DFT results

Task: estimate the DFT (PBEsol) result for layered perovskite KLaTiO4.
Answer: calculated minimum direct band gap 2.564 eV
As measured, KLaTiO4 (P4/nmm) has a band gap of 4.09 eV (powder).